Calculations on CuO (P4_2/mmc) with TPSS yield an electronic density of states near the Fermi level (within about 0.2 eV) of 0.542 states/eV per atom and a ⟨v_F⟩ of 3.074 10⁵ m/s.

With r2SCAN+D3(BJ)-ATM, we obtain for MgIn2HfO6 (P-3m1) (uniaxial [11-20] strain of +0.75%) a calculated band gap E_g of 1.94 eV.

With GGA-PBEsol, we obtain for ScNbMo2Fe2 (Imm2) (uniaxial [010] strain of +0.5%) a unit cell dimension a of 5.038 Å, a b-axis length of 5.184 Å, a cell parameter along the c axis of 6.852 Å, a density of 8.193 g/cm^3, a ⟨d_NN⟩ of 2.610 Å and a shortest bond length from Nb to its first coordination sphere of 2.867 Å.

With HSE06@PBE, we obtain for Li2NbPO6 (R3) a calculated band gap E_g of 5.12 eV.

Calculations on 4H-ZnS (initial symmetry P63mc, configuration 2) with GGA-PBEsol yield a volume per atom of 19.2 Å³/atom. Experimentally, it has a volume of 19.81 Å³/atom (4-layer polytype, diffraction).

With GFN1-xTB (tight binding), we obtain for VSi5C6 (P-4m2) an electronic density of states near the Fermi level (within about 0.4 eV) of 0.383 states/eV per atom.

Calculations on BN (Fmm2) (uniaxial [010] strain of -2%) with GFN1-xTB (tight binding) yield a min. optical phonon freq. at Γ (imag. as negative) of 634.0 cm^-1.

Calculations on Cs2Zn3CrP4 (C222) with GGA-PBE yield a net magnetic moment μ of 0.00 μB/atom.

Calculations on Ba2TiFeO6 (P4/mmm) with GGA-PBEsol yield a net magnetic moment μ of 0.34 μB/atom.

Calculations on wurtzite InN (P6_3mc) ((0001) plane strained biaxially by +2.4%) with PET-OMat-S (machine-learned potential) yield a min. optical phonon freq. at Γ (imag. as negative) of 90.19 cm^-1.

With HSE06@PBE, we obtain for a two-dimensional (2D) nanosheet of HfZrS2Se2 (biaxial in-plane strain ε = +1%) (remark: doubtful) an electron affinity χ of 4.70 eV.

Calculations on Hf3BC2 (I4/mmm) with rSCAN (remark: doubtful: it includes the strain energy of another functional's geometry) yield a formation enthalpy of -0.94 eV atom⁻¹.

Calculations on a sheet of WMoTe4 (-1.6% biaxial strain in its plane) with GGA-PBE yield a calculated direct band gap of 1.171 eV.

With GGA-PBE, we obtain for SrZn2Ge2 (I4/mmm) (+2% uniaxial strain along [100]) an electronic density of states near the Fermi level (within about 0.2 eV) of 0.223 states/eV per atom.

With PBE0@PBE, we obtain for ZrPtS4 (C2/m) (uniaxial [001] strain of +0.8%) a calculated direct band gap of 2.202 eV.

Calculations on SnZrWSe6 (P3m1) (at 2 GPa) with SCAN yield a calculated band gap E_g of 0.00 eV.

Calculations on GaAl5As6 (Pmm2) (uniaxial [010] strain of +2%) with LDA yield an electron effective mass of 0.28 m₀.

With MEAM (force field), we obtain for MnFeNi2 (I-4m2) (uniaxial [100] strain of -0.75%) (remark: not the ground state) a volume per atom of 11.6 Å³/atom.

Calculations on CdZnSn4O10 (Amm2) ((010) plane strained biaxially by -1%) with HSE06@PBE yield a calculated direct band gap of 2.593 eV.

Calculations on ordered VSi0.75Ge0.25 (Pmmm) with PET-OMAD-S (machine-learned potential) yield a G_VRH of 76.19 GPa and an isotropic Young's modulus in the Voigt–Reuss–Hill (VRH) scheme of 198.3 GPa.

Calculations on HfWO4 (P4/mmm) with GGA-PBE yield a density of 11.28 g/cm^3, a ⟨d_NN⟩ of 2.151 Å, a unit cell dimension a of 3.572 Å, a cell parameter along the c axis of 4.919 Å and a W-site bond length averaged over the 4 nearest neighbours of 2.143 Å.

With GGA-PBE, we obtain for GeSi2O6 (C2) (uniaxial [001] strain of -1%) a distance from Ge to its farthest first-shell neighbor of 1.756 Å and an average lateral strain of 0.228 %.

With PET-MAD-S 1.6 (machine-learned potential), we obtain for ordered Al0.5Ga0.5P (P3m1) (ε_biax = +2% in the (0001) plane, all other strains zero) an energy difference ΔE with respect to the unstrained lattice of 9.948 meV atom⁻¹ and an average in-plane normal stress (+ tensile, − compressive) of 3.750 GPa.

Calculations on AlBiO3 (R-3) with optB88-vdW yield a calculated band gap E_g of 2.80 eV.

With PET-MAD-S 1.6 (machine-learned potential), we obtain for HfZr3Mo2N6 (P-3m1) (remark: without LO-TO splitting) an ω_max(Γ) of 512 cm^-1.

Calculations on ordered SnS0.5Se0.5 (P4/mmm) with GGA-PBEsol yield a formation enthalpy of -0.44 eV atom⁻¹.

Calculations on WVSn2S8 (C2/m) (under uniaxial strain of +1.5% in the [010] direction, other dimensions fixed) with GGA-PBEsol yield an electronic density of states near the Fermi level (within about 0.4 eV) of 0.469 states/eV per atom, an energy difference ΔE with respect to the unstrained lattice of 0.508 meV atom⁻¹ and a uniaxial stress (+ tensile, − compressive) of 0.594 GPa.

With r2SCAN+rVV10, we obtain for LaYNb2O8 (C2) (-1.5% uniaxial strain along [010], other dimensions held) a calculated direct band gap of 4.281 eV.

With PET-OMat-S (machine-learned potential), we obtain for TaMnSi (P-62m) (remark: without LO-TO splitting) an ω_max(Γ) of 443 cm^-1.

Calculations on Rb4SnO4 (P-1) (under uniaxial strain of +3% in the [100] direction, other dimensions fixed) with WC yield an electron effective mass of 0.41 m₀.

With revTPSS, we obtain for a two-dimensional (2D) nanosheet of MnBi2S4 a largest local magnetic moment (spin contribution) of 4.274 μ_B.

With GGA-PBE, we obtain for MgCd2O3 (P-3m1) ((0001) plane strained biaxially by -2%) an out-of-plane strain normal to (0001) of 1.544 %.